ordered Sn0.5Si0.5O2 (space group Cmmm), under biaxial strain of -1% in the (001) plane / PBEsol (remark: without LO-TO splitting) / highest zone-center phonon frequency: 847 cm⁻¹
BiBr3 (space group P-31m) / PBE+D3 / mean electron effective mass: 0.49 electron masses
PbTaO3 (space group Pm-3m), at 20 GPa / r2SCAN / density of states within about 0.2 eV of the Fermi level: 0.389 states/eV per atom
alpha-Ti2O3, -0.5% [11-20] uniaxial strain / GFN1-xTB (tight binding) / volume: 9 Å³ per atom [measured: unstrained Ti2O3 (R-3c): volume = 10.53 Å³/atom (diffraction)]
YGaO3 (space group R-3c), with the lattice vectors of YAlO3 / PBE (remark: doubtful) / hole mass (harmonic mean over directions): 1.562 m_e
Co2Pd2Fe (space group R3m) / EAM (force field) / shear modulus (Hill average): 55.74 GPa / Young's modulus (Hill average): 151.0 GPa / elastic constant C11: 273.0 GPa / elastic constant C12: 136.6 GPa / elastic constant C13: 114.6 GPa / elastic constant C33: 277.6 GPa
CdZnSi2O6 (space group R3) / r2SCAN / volume: 10 Å³ per atom
TiV2NbO8 (space group Pmmm), +1.6% [100] uniaxial strain / PBE / density of states within about 0.4 eV of the Fermi level: 0.504 states/eV per atom / spin polarisation near the Fermi level: 81.31 % / largest spin moment on one atom: 1.354 μB / energy relative to the unstrained cell: 2.588 meV/atom / uniaxial stress, positive in tension: 4.617 GPa
PbSnGeTe4, 2D slab / PBE / computed band gap: 0.0 eV
CsMn2P2 (space group I4/mmm), -2.25% biaxial strain in the (110) plane / PBEsol / computed band gap: 0.0 eV
HfTi3Si2Ge2 (space group Pm), (001)-plane biaxial strain: -2.25%, cell clamped out of plane / PBE / density of states within about 0.2 eV of the Fermi level: 0.305 states/eV per atom
Ruddlesden-Popper Ba2PbO4 / PBE / lattice constant a: 4.392 Å / lattice constant c: 13.42 Å / density: 7.000 g/cm³ / mean distance to the nearest neighbour: 2.305 Å [measured: a = 4.296, c = 13.229 Å (diffraction), density = 7.34 g/cm³ (tetragonal)]
Ru6GeSn (space group R-3m) / PBEsol / net magnetic moment: 0.3 μB per atom
Mn3Co2Ni7 (space group P2/m), under biaxial strain of -0.8% in the (001) plane / PBEsol / density of states within about 0.4 eV of the Fermi level: 1.274 states/eV per atom / spin polarisation near the Fermi level: 22.60 % / largest spin moment on one atom: 2.692 μB / energy relative to the unstrained cell: 1.808 meV/atom / mean in-plane stress, positive in tension: -3.552 GPa
HfV5CN5 (space group P3m1), under biaxial strain of -3.6% in the (0001) plane / PBE / density of states within about 0.4 eV of the Fermi level: 0.531 states/eV per atom / energy relative to the unstrained cell: 42.59 meV/atom / mean in-plane stress, positive in tension: -21.26 GPa
PtPdGeSi (space group Pmn2_1), +2% [001] uniaxial strain / LDA / computed band gap: 0.0 eV
ZnSnO3 (space group C2/m), +2% [010] uniaxial strain / LAK / computed smallest direct gap: 1.587 eV [measured: unstrained ZnSnO3 (R-3): band gap = 3.7 eV (powder, optical absorption)]
Cd3SeTe2 (space group P3m1), -1.2% [0001] uniaxial strain / LDA / energy relative to the unstrained cell: 0.861 meV/atom / uniaxial stress, positive in tension: -0.659 GPa
C (space group R-3m), under biaxial strain of -2% in the (0001) plane / GFN1-xTB (tight binding) / volume: 8 Å³ per atom [measured: unstrained C (Fd-3m): volume = 5.67 Å³/atom (diffraction)]
Mn5CdSe (space group P4/mmm), (001)-plane biaxial strain: +1.6%, cell clamped out of plane / PET-OMat-S (machine-learned potential) / energy relative to the unstrained cell: 3.354 meV/atom / mean in-plane stress, positive in tension: 1.948 GPa
Ru5Cu2Al7 (space group P4/mmm), under biaxial strain of +1.6% in the (001) plane / PBEsol (remark: doubtful: the average over energy may be far from the value at the Fermi level itself, and can even change the other way) / density of states within about 0.4 eV of the Fermi level: 0.480 states/eV per atom
Hf3Zr2TiN6 (space group Cm) / PBE / shortest distance from Ti to its first shell of neighbours: 2.199 Å / longest distance from Ti to its first shell of neighbours: 2.293 Å
Be2Sc (space group Fd-3m), under an applied pressure of 9 GPa / r2SCAN / lattice constant a: 6.574 Å / density: 2.945 g/cm³ / mean distance to the nearest neighbour: 2.458 Å / mean distance from the Sc site to its 16 nearest neighbours: 2.756 Å
MgMn2NiB2 (space group P6_422) / PBE / lattice constant a: 4.996 Å / lattice constant c: 8.986 Å